First-principles data

PBEsol run on tetragonal PbPd₂Sc₂ in P4/mbm, (110) biaxial strain, ε = +3% finished: density of electronic states g(E) within roughly 0.2 eV on either side of the Fermi level = 0.588 states/eV per atom, mean in-plane normal stress in the tension-positive convention = 3.977 GPa
HISS run on Mn2P in P63/mmc finished: lowest optical-branch frequency at the BZ center (negative for an imaginary mode) = 106.8 cm⁻¹
LDA run on BaMn2Ge2 in I4/mmm, +2% biaxial strain in the (001) plane finished: net spin moment = 0.8 μB/atom
rev-vdW-DF2 run on tetragonal Al₃Cu₂ in I4/mmm finished: atomic volume = 14 A^3/atom
WC run on cubic Co₂IrNb in Fm3̄m finished: density of electronic states g(E) within roughly 0.2 eV on either side of the Fermi level = 2.221 states/eV per atom, Fermi velocity averaged over the Fermi surface = 1.697 10⁵ m/s, spin polarisation of the electronic states near the Fermi level = -56.22 %, highest spin moment of any atom = 1.113 μ_B
GLLB-SC run on wurtzite-stannite Cu₂MgS₄Si, (100) biaxial strain, ε = +1.5% finished: electron effective mass m* = 0.26 mₑ
HSE06+D3 run on monoclinic C₄H₈N₂S₃ in P2₁, at 3 gigapascals finished: crystallographic density Dx = 1.805 g/cm^3, mean nearest-neighbour distance = 1.204 Å, mean first-shell distance at the S site = 1.658 Å
vdW-DF-cx run on Tl2BaCd2Se4 in C2/m (remark: doubtful: it includes the strain energy of another functional's geometry) finished: E_f = -0.9 eV atom⁻¹
evGW0@r2SCAN run on trigonal AsBrTe in P3m1 finished: calculated band-gap energy = 1.7 eV
r2SCAN run on orthorhombic O₈Ta₃ in Pmma, under uniaxial strain of -1.5% in the [010] direction finished: atomic volume = 13 A^3/atom [expt.: unstrained O8Ta3 (Pmma): volume = 13.02 Å³/atom (diffraction)]
PBEsol run on triclinic Cd₂Mg₂S₅Zn in P1, ordering with P1 symmetry, 60% of pairs unlike finished: electron effective mass m* = 0.19 mₑ
r2SCAN run on rhombohedral Cd₄PbS₅ in R3m finished: atomic volume = 27 A^3/atom